First-principles data

Q: What does PBE+D3(BJ) give for rhombohedral MgAl2S2Se2 in No. 166?
A: The electron effective mass is 0.21 m_e.

Q: What does DFT (PBEsol) give for hexagonal Li2MgPb in No. 194 (-1.2% biaxial strain in the (10-10) plane)?
A: The energy relative to the unstrained cell is 1.506 meV/atom and the mean in-plane stress, positive in tension is -0.803 GPa.

Q: What does GFN1-xTB (tight binding) give for trigonal SnC2Si9 in No. 143 (+2% biaxial strain in the (0001) plane)?
A: The hole mass (harmonic mean over directions) is 0.848 m_e, the energy relative to the unstrained cell is 10.78 meV/atom and the mean in-plane stress, positive in tension is 4.621 GPa.

Q: What does PET-MAD-S 1.6 (machine-learned potential) give for trigonal In3PSb2 in No. 156?
A: The volume is 31.7 Å³/atom.

In experiments on ScNi2 (Fd-3m), a = 6.906 Å (diffraction).
Task: estimate the DFT (PBEsol) result for ScNi2 in Fd-3m.
Answer: lattice constant a 6.813 Å, density 6.820 g/cm³, mean distance to the nearest neighbour 2.547 Å, shortest distance from Sc to its first shell of neighbours 2.824 Å and longest distance from Sc to its first shell of neighbours 2.950 Å

Q: What does PET-OMat-S (machine-learned potential) give for trigonal TiCrSe2 in No. 164 (remark: without LO-TO splitting)?
A: The highest zone-center phonon is 235 cm-1.

Task: estimate the PET-OMAD-S (machine-learned potential) result for tetragonal SrTiO3 (+4.5% shear strain between [110] and [001]).
Answer: energy relative to the unstrained cell 7.716 meV/atom and shear stress 4.772 GPa

Task: estimate the DFT (PBEsol) result for orthorhombic CoCu3 in No. 65 (+3% uniaxial strain along [100], other dimensions held).
Answer: mean distance to the nearest neighbour 2.452 Å, shortest distance from Cu to its first shell of neighbours 2.452 Å and longest distance from Cu to its first shell of neighbours 2.602 Å

Q: What does DFT (PBE) give for monoclinic GaAl2As2P in No. 8 (+2.4% uniaxial strain along [100])?
A: The lattice constant a is 13.58 Å, the lattice constant b is 3.992 Å, the lattice constant c is 5.637 Å, the density is 3.671 g/cm³, the mean distance to the nearest neighbour is 2.432 Å and the shortest distance from As to its first shell of neighbours is 2.472 Å.

Q: What does r²SCAN+D3(BJ) give for 1T-TiSe2 in No. 164 (-1% biaxial strain in the (0001) plane)?
A: The lowest optical phonon at the zone centre (negative if imaginary) is 146.0 cm⁻¹.

Q: What does DFT (PBE) give for Ti2IrNiSi2 in P21/m (+0.75% uniaxial strain along [001])?
A: The lattice constant a is 6.222 Å, the lattice constant b is 3.744 Å, the lattice constant c is 7.216 Å, the density is 7.958 g/cm³, the mean distance to the nearest neighbour is 2.437 Å and the shortest distance from Si to its first shell of neighbours is 2.308 Å.

Q: What does PET-OMat-S (machine-learned potential) give for MnGeO4 in Cmmm (+1% biaxial strain in the (001) plane)?
A: The volume is 9.9 Å³/atom.